According to HSE, Ac3 Al4 La1 O12 (P4/mmm) has a volume of 11.2 Å³/atom.
As measured, MgNb2O6 (Pbcn) has a volume of 11.31 Å³/atom (diffraction). At the r²SCAN level, columbite-type magnesium metaniobate shows a volume of 11.3 Å³/atom.
When Bi2S3 (Pnma) is measured, the volume is 25.11 Å³/atom (diffraction). According to HSE06+D3, Bi2S3 (bismuth trisulfide) (Pnma) has a volume of 23.6 Å³/atom.
In experiments on MgSiO3 (R-3), the volume is 8.75 Å³/atom (diffraction). According to r²SCAN, akimotoite (MgSiO3) (R-3) has a volume of 8.8 Å³/atom.
At the r²SCAN level, Bi1 K1 Pt1 (P2_1/m) shows a volume of 30.1 Å³/atom.
According to r²SCAN, LiTaN2 (I-42d) has a volume of 13.1 Å³/atom.
At the r²SCAN level, MnBi (manganese bismuthide) (P6_3/mmc) shows a volume of 24.6 Å³/atom.
At the r²SCAN level, Ge5 S4 Se1 (R3m) shows a volume of 22.1 Å³/atom.
At the r²SCAN level, Ag1 Ge1 Sb1 Se3 (Cc) shows a volume of 25.6 Å³/atom.
According to r²SCAN, Al1 Gd1 Nb2 O6 (C2/m) has a volume of 12.5 Å³/atom.
In the lab, In2Se3 (R-3m) shows a volume of 27.85 Å³/atom (diffraction). At the r2SCAN+rVV10 level, In2Se3 (indium sesquiselenide) (C2) shows a volume of 26.0 Å³/atom.
At the r2SCAN+rVV10 level, Cs2 In1 Sb2 (Pnma) shows a volume of 44.2 Å³/atom.
At the r²SCAN level, As1 P1 Si1 Zn1 (I2_12_12_1) shows a volume of 20.1 Å³/atom.
Experiment gives TlSbSe2 (Cmmm) a volume of 28.21 Å³/atom (diffraction). At the r2SCAN+rVV10 level, TlSbSe2 (P-1) shows a volume of 29.4 Å³/atom.
At the r2SCAN+rVV10 level, F1 Hf1 Rb2 Te2 (P-3m1) shows a volume of 28.6 Å³/atom.
At the r²SCAN level, Hf1 Li2 Mg1 N7 Y2 Zr2 (R3m) shows a volume of 11.8 Å³/atom.
At the r²SCAN level, Sc4 Se3 Si1 (I4/mmm) shows a volume of 20.4 Å³/atom.
At the r²SCAN level, Co1 Zn3 (P-6m2) shows a volume of 13.0 Å³/atom.
At the r²SCAN level, Sc3Zr4Tc16Zn (P3m1) shows a volume of 16.6 Å³/atom.
At the r²SCAN level, Be1 Ge1 P2 (Pna2_1) shows a volume of 17.5 Å³/atom.
At the r2SCAN+U level, FeGaRh2O6 (Pc) shows a volume of 10.3 Å³/atom.
According to r2SCAN+U, K1 Ni1 O2 (P2_12_12_1) has a volume of 14.8 Å³/atom.
According to r²SCAN, Ir1 Si1 Tc6 (P-6) has a volume of 13.9 Å³/atom.
At the r²SCAN level, LiVO3 (lithium metavanadate) (P2_1/c) shows a volume of 11.8 Å³/atom.